DFT results

* TiSn3SSe7 (space group Pm): LDA 589 nm reflectivity 34.66 %, optical constant n at 589 nm 3.345, optical extinction coefficient at a wavelength of 589 nm 1.264, optical constant n at 193 nm 1.250, optical extinction coefficient at a wavelength of 193 nm 2.474
* K2NiF4-type Ba2ZrO4, +2% [001] uniaxial strain: HSE06 average transverse strain -0.463 %
* cubic CaSiO3 perovskite, (001) plane strained biaxially by -2.25%: r²SCANh volume 8.9 Å³/atom [measured: unstrained CaSiO3 (P-1): volume = 13.23 Å³/atom (diffraction)]
* barium praseodymium aluminum oxide BaPrAlO4 (space group Cmcm): N12 heat of formation -2.99 eV/atom
* C10H6O6 (space group C2/c): HSE06+D3 volume 10.1 Å³/atom [measured: volume = 10.47 Å³/atom (296 K, diffraction)]
* Pb3CdSe2Te2 (space group R-3m): HSE06 theoretical lowest direct bandgap 1.213 eV
* Ge3SnHf2O9 (space group P4/mmm), external pressure of 1.5 GPa: HSE06@PBE theoretical lowest direct bandgap 3.144 eV
* Ti4RuAu intermetallic (space group P4/mmm): MACE-MPA-0 (machine-learned potential) (remark: without LO-TO splitting) ω_max(Γ) 301 cm-1